Simulation summary

rhombohedral gallium indium nitride (GaInN2) (space group R-3m), (11-20) surface plane, 9.5 Å thick
functional: PBE+D3(BJ)
work function φ: 4.56 eV

(001) orthorhombic NbTa2Ge4Si2 surface (space group C222), 13.4 Å thick
functional: r2SCAN
work function φ: 4.39 eV

(100) monoclinic Cu2NI surface (space group C2), 9.4 Å thick
functional: PBEsol
work function φ: 5.50 eV

(110) CsCl-type AlNi surface, 14.2 Å thick
functional: PBEsol
work function φ: 4.84 eV
experimental value: work function 4.81 eV (CsCl structure (B2), (110) face, photoemission low-energy cutoff)

(010) monoclinic Pt3Se2Te4 surface (space group Cm), 7.9 Å thick
functional: r2SCAN+SOC
work function φ: 4.90 eV

tetragonal tantalum niobium carbide (TaNbC2) (space group P4/mmm), (110) surface plane, 8.9 Å thick
functional: PBEsol
work function φ: 3.56 eV

CoAg (space group P-6m2), (11-20) surface, 5.4 Å film
functional: PBE
work function φ: 4.27 eV

tetragonal tungsten molybdenum silicide (W2MoSi6) (space group I4/mmm), (110) surface plane, 6.8 Å thick
functional: r2SCAN
work function φ: 4.28 eV

GeBiSbSe4, Mg_Sb center in a sheet, sublattice concentration 1/4
functional: PBEsol
remark: doubtful
work function φ: 5.45 eV

rhombohedral NiRu intermetallic (space group R-3m), (11-20) surface plane, 3.9 Å thick
functional: WC
work function φ: 4.19 eV

(110) alpha-LaC2 surface, 16.8 Å thick
functional: r2SCAN
work function φ: 2.21 eV

lanthanum nickel carbide (LaNiC2), (010) thin film, ~9 Å thick, indexed on the ordered crystal's axes
functional: r2SCAN
work function φ: 3.30 eV

tetragonal AgCuSn intermetallic (space group I4/mmm), (001) surface plane, 19.9 Å thick
functional: r2SCAN
work function φ: 4.62 eV

orthorhombic zirconium titanium oxide (ZrTi2O) (space group Cmmm), (100) surface plane, 11.7 Å thick
functional: r2SCAN
work function φ: 3.93 eV

hexagonal barium tantalum sulfide (BaTaS3) (space group P63/mmc), (10-10) surface plane, 11.7 Å thick
functional: PBEsol
work function φ: 3.04 eV

monoclinic ruthenium nickel silicide (RuNiSi2) (space group P21), (100) surface plane, 13.7 Å thick
functional: r2SCAN
work function φ: 4.38 eV